First-principles data

compound; space group; case; functional; result; measured
Ge2Pb3ZnO6; P4mm, no. 99; -; DFT (LDA); theoretical lowest direct band-gap energy E_dir 0.905 eV; -
LuTaSe4; P2/c; -; mBJ; theoretical lowest direct band-gap energy E_dir 1.103 eV; -
CuAgB2S4; I-4, no. 82; -; HSE12; theoretical lowest direct band-gap energy E_dir 3.399 eV; -
Mg2AgGaTe3Se; Cm, no. 8; -; LMBJ; theoretical lowest direct band-gap energy E_dir 2.141 eV; -
scheelite-type CaMoO4; I4_1/a, no. 88; under +2.25% shear between [110] and [001]; evGW0@r2SCAN; theoretical lowest direct band-gap energy E_dir 6.097 eV; unstrained CaMoO4 (tetragonal scheelite, I41/a): band gap 3.79 eV (powder, UV-vis diffuse reflectance)
BaCaSnAs2; Cmc21; -; HSEsol; theoretical lowest direct band-gap energy E_dir 1.190 eV; -
hemusite (Cu6SnMoS8); -; -; hybrid DFT (HSE06); "theoretical lowest direct band-gap energy E_dir 1.844 eV; directional harmonic mean hole mass ⟨1/mh*⟩⁻¹ 0.622 m_0"; -
C7H5NO5; P-1, no. 2; biaxially strained by +1.5% in the (001) plane, cell otherwise fixed; HSE06+D3; theoretical lowest direct band-gap energy E_dir 3.703 eV; -